GeCO4 (space group P2) | SevenNet-0 (machine-learned potential) | lowest optical phonon at the zone centre (negative if imaginary): 71.36 cm⁻¹
Al3As2Sb (space group P3m1, no. 156) | revPBE+D3(BJ) (remark: without LO-TO splitting) | highest zone-center phonon frequency: 387 cm⁻¹
SiO2 (space group P1, no. 1), (001) in-plane biaxial strain of +2% | non-SCC DFTB (tight binding) | volume: 16.5 Å³ per atom [measured: unstrained SiO2 (P1): volume = 14.74 Å³/atom (diffraction)]
CrMnZnAl9 (space group P-6m2, no. 187) | SevenNet-0 (machine-learned potential) | bulk modulus: 98 GPa
Ga6N5P (space group P3m1, no. 156) | PET-OMAD-S (machine-learned potential) (remark: without LO-TO splitting) | highest zone-center phonon frequency: 676 cm⁻¹
L10 NiFe | MACE-MPA-0 (machine-learned potential) | shear modulus (Hill average): 86.87 GPa | Young's modulus (Hill average): 224.4 GPa | elastic constant C11: 313.1 GPa | elastic constant C12: 80.23 GPa | elastic constant C13: 131.3 GPa | elastic constant C33: 308.0 GPa
MgAlSe2I (space group P2/m, no. 10), strained +1.8% in shear between [001] and [010] | DFT-PBEsol | static dielectric constant: 15.8
Na2LaYO4 (space group C2/m, no. 12), -3% [100] uniaxial strain, lateral dimensions fixed | DFT-PBE | mean electron effective mass: 0.46 electron masses